DFT results

- quaternary Heusler MnFeCoGa [F-43m, cubic], -0.75% (001) biaxial strain: PBEsol net magnetic moment μ 0.8 μB/atom [experiment: unstrained MnFeCoGa (F-43m): saturation moment per atom 0.8025 μB (5 K, SQUID magnetometry)]